First-principles data

orthorhombic As5 Ga6 Sb1 (Pmm2, no. 25); PET-OMat-S+D3(BJ) (machine-learned potential); elastic Debye temperature θD 304.2 K
tetragonal Ir1 Rh1 Ta1 Zn1 (I4̄m2, no. 119), under uniaxial strain of +1.5% in the [001] direction, other dimensions fixed; LAK; calculated band-gap energy 0.00 eV
orthorhombic Hf3 N2 Zr1 (Amm2, no. 38); hybrid DFT (HSE06); V/N 15.5 Å^3/atom
MgZn4Se3Te2 (R3m), +1% biaxial strain in the (0001) plane; hybrid DFT (HSE06); calculated minimum direct band gap 1.568 eV; total energy per atom referenced to zero strain 1.638 meV per atom; ⟨σ∥⟩ (tension positive) 0.987 GPa
rhombohedral In2 Pd3 S2 (R3̄m, no. 166); DFT (r2SCAN); intrinsic resistivity at 300 K 61.9 uOhm cm
MgZnSeS (P1), -1.2% biaxial strain in the (001) plane; DFT (r2SCAN); total energy per atom referenced to zero strain 1.964 meV per atom; ⟨σ∥⟩ (tension positive) -1.173 GPa
trigonal Al1 In5 N6 (P3m1, no. 156); DFT (r2SCAN); V/N 14.7 Å^3/atom
hexagonal Ag1 C2 Sb1 Ti4 (P6̄m2, no. 187); BLYP (remark: doubtful: it includes the strain energy of another functional's geometry); enthalpy of formation -0.58 eV/atom
trigonal Cd1 S2 Zn1 (P3m1, no. 156), under biaxial strain of -1% in the (0001) plane; Stillinger-Weber (force field); V/N 21.9 Å^3/atom
trigonal Al2 Cd2 Se3 Te2 (P3̄m1, no. 164); LDA+U; minimum optical phonon frequency ω_min at the Γ point (imaginary modes negative) 29.77 cm^-1
orthorhombic Al4 C2 Mn1 Re3 Y2 (Fmmm, no. 69); hybrid DFT (HSE06) (remark: doubtful); DOS within ~0.4 eV of EF 0.282 states/eV per atom; near-EF spin polarization 3.05 %; maximum local spin moment 3.200 Bohr magnetons
orthorhombic Fe9 Si2 Sn1 (Immm, no. 71); MVS; DOS within ~0.4 eV of EF 0.682 states/eV per atom; near-EF spin polarization -50.43 %; maximum local spin moment 2.732 Bohr magnetons
BiSbSeTe2 (P2/m), +1.5% uniaxial strain along [010], other dimensions held; r2SCAN+D3(BJ); minimum optical phonon frequency ω_min at the Γ point (imaginary modes negative) 38.75 cm^-1
hexagonal As1 Fe3 Pt3 Sb2 (P6̄, no. 174), same cell size and shape as Fe₃Ni₃Sb₂As; DFT (PBEsol) (remark: without LO-TO splitting); highest optical phonon frequency at Γ 384 cm^-1
tetragonal Ni4 Pt1 (I4/m, no. 87); hybrid DFT (HSE06) (remark: doubtful: it relaxed to a cell whose proportions differ from the given one's by over 8%); DOS within ~0.4 eV of EF 0.393 states/eV per atom; near-EF spin polarization -42.75 %; maximum local spin moment 0.988 Bohr magnetons
tetragonal Au1 Ti1 Zr1 (I4mm, no. 107); PBEsol+DMFT; calculated band-gap energy 0.00 eV
trigonal Ga1 Ti3 Zn2 (P3̄m1, no. 164); DFT (PBEsol); minimum optical phonon frequency ω_min at the Γ point (imaginary modes negative) 103.4 cm^-1
NiAs-type AlP (P6₃/mmc, no. 194); DFT (PBEsol); V/N 15.9 Å^3/atom
orthorhombic As3 In5 O2 S1 (Pmm2, no. 25), under uniaxial strain of +1.6% in the [100] direction; PET-OMat-S (machine-learned potential); V/N 27.5 Å^3/atom
cubic Al1 Cu1 Pd1 Rh1 (F4̄3m, no. 216), 12 GPa; DFT (PBEsol); DOS within ~0.2 eV of EF 0.269 states/eV per atom; average band velocity magnitude at EF 6.373 10⁵ m/s
rhombohedral Ga1 In1 O4 Zn1 (R3m, no. 160), under biaxial strain of +0.5% in the (101̄0) plane; DFT (PBEsol); V/N 11.7 Å^3/atom
cubic Al1 Ir1 Li1 Ta1 (F4̄3m, no. 216), under biaxial strain of +4.5% in the (001) plane; DFT (PBEsol); V/N 14.9 Å^3/atom
orthorhombic Ga2 In2 P3 Sb1 (Cmm2, no. 35); hybrid DFT (HSE06); calculated band-gap energy 0.75 eV
ZrIrSb (F-43m); HSE03; calculated minimum direct band gap 2.248 eV; vs experiment: smallest direct gap 1.9 eV (powder, diffuse reflectance)